Calculated properties

hexagonal GaSrSi (space group No. 187), (11-20)-oriented surface, 4.2 Å film by r2SCAN+rVV10 -> calculated E_gap 0.00 eV
CaPtAs (space group Pmc21) by DFT (PBEsol) -> calculated E_gap 0.00 eV [expt.: CaPtAs (I41md): band gap 0 eV (a metal, no gap)]
WN2 (space group P6422), (11-20) surface, 12.6 Å film by DFT-LDA -> calculated E_gap 0.00 eV
monoclinic Bi₂O₂Se (space group No. 15), (100)-oriented surface, 16.5 Å film by HSE06 hybrid DFT -> calculated E_gap 2.17 eV
triclinic ordered Cs₀.₇₅Rb₀.₂₅Se₃ (space group No. 1) by HSEsol -> calculated E_gap 1.91 eV
orthorhombic Ti₂ScN₃ (space group No. 71) by DFT (PBEsol) -> calculated E_gap 0.00 eV
RbNaPb2As2 (space group P3m1), (11-20) surface, 10.7 Å film by HISS -> calculated E_gap 0.83 eV
tetragonal Al₄GaPt (space group No. 141), (110)-oriented surface, 4.2 Å film by HSE06 hybrid DFT -> calculated E_gap 0.00 eV